First-principles data

When Al7PSb6 (space group I-4m2) (+1.5% uniaxial strain along [100]) is calculated with r²SCANh, the calculated minimum direct band gap is 1.520 eV.
When RbCaH3 (space group Pm-3m) (+2.4% biaxial strain in the (001) plane, other dimensions held) is calculated with GW (G0W0 from PBE), the calculated minimum direct band gap is 5.865 eV.
When CuBi2S3F (space group P21/m) (+2% uniaxial strain along [010], other dimensions held) is calculated with HSE, the calculated minimum direct band gap is 0.838 eV.
When CdGeI4 (space group C2/m, #12) (under an applied pressure of 6 GPa) is calculated with r²SCANh, the calculated minimum direct band gap is 2.579 eV.
When Li2TeS4 (space group I-42m) is calculated with rev-vdW-DF2, the calculated minimum direct band gap is 1.398 eV.
When CsO2Cl (space group Cmcm, #63) (under biaxial strain of +3% in the (100) plane) is calculated with GGA-PBEsol, the calculated minimum direct band gap is 2.674 eV.
We ran HSE on Hg3Be2Se4Te (space group Imm2, #44) and found that its calculated minimum direct band gap is 0.638 eV.
When NaPbCoH6 (space group Cm, #8) is calculated with LDA, the calculated minimum direct band gap is 1.512 eV.
When GaAl2P3 (space group Cc) is calculated with DD-PBE0, the calculated minimum direct band gap is 2.533 eV.
When Ga5N2P2As (space group Imm2, #44) (uniaxial [010] strain of -2%) is calculated with HSE, the calculated minimum direct band gap is 1.110 eV.
When Rb2CaSnTe4 (space group I-42m, #121) is calculated with M11, the calculated minimum direct band gap is 6.107 eV.
When Hf3TiO8 (space group Cmmm) (on the lattice of Hf3ZrO8) is calculated with DD-r²SCANH, the calculated minimum direct band gap is 3.451 eV.
When Li2SrO2 (space group P-3m1, #164) is calculated with GGA-PBEsol, the calculated minimum direct band gap is 4.326 eV.
When POI3 (space group Pmn2_1, #31) (+1.5% [001] uniaxial strain, lateral dimensions fixed) is calculated with DD-RSH-CAM (remark: doubtful: the differences between the cells may be largely numerical noise or rounding), the calculated minimum direct band gap is 4.540 eV.
We ran HSE06+D3(BJ) on C22H12Se2 (space group P1) and found that its calculated minimum direct band gap is 1.823 eV and its directionally averaged hole effective mass (harmonic mean) is 1.695 m_0.
We ran HSE06+D3 on Ga3Se2S (space group P3m1, #156) and found that its calculated minimum direct band gap is 1.989 eV and its directionally averaged hole effective mass (harmonic mean) is 0.427 m_0.
When Li3PO4 (space group I-42m, #121) is calculated with HSE, the calculated minimum direct band gap is 8.593 eV. Experiment gives Li3PO4 (Pnma) an optical gap of 8.37 eV (single crystal, 78 K, optical absorption edge at K = 100 cm-1).
When Sn4Hg2S3Te3 (space group Pm, #6) (under an applied pressure of 2 GPa) is calculated with HSEsol, the calculated minimum direct band gap is 0.970 eV.
When NaSb3O4Br2 (space group Amm2, #38) is calculated with mTASK, the calculated minimum direct band gap is 3.532 eV.
We ran HSE on In3Al4P4As3 (space group R3m, #160) (under an applied pressure of 3 GPa) and found that its calculated minimum direct band gap is 1.779 eV.
When BaAt2 (space group P-3m1, #164) is calculated with HSE06+D3, the calculated minimum direct band gap is 3.907 eV, the G_H is 3.56 GPa, the Young's modulus E in the Hill approximation is 9.22 GPa, the elastic modulus C11 is 17.70 GPa, the elastic modulus C12 is 5.52 GPa and the elastic modulus C13 is 4.39 GPa.
When wolframite-type GaNbO4 is calculated with B3LYP, the calculated minimum direct band gap is 5.078 eV.
When AuCl3 (space group P2_1/c, #14) (under biaxial strain of +2% in the (001) plane) is calculated with r²SCAN+rVV10, the calculated minimum direct band gap is 1.502 eV.
When Ar (space group Fm-3m, #225) (under an applied pressure of 4.5 GPa) is calculated with HSE06+D3, the calculated minimum direct band gap is 10.91 eV and the directionally averaged hole effective mass (harmonic mean) is 1.592 m_0. In experiments on Ar (fcc, Fm-3m) at ambient pressure, the band gap is 14.2 eV.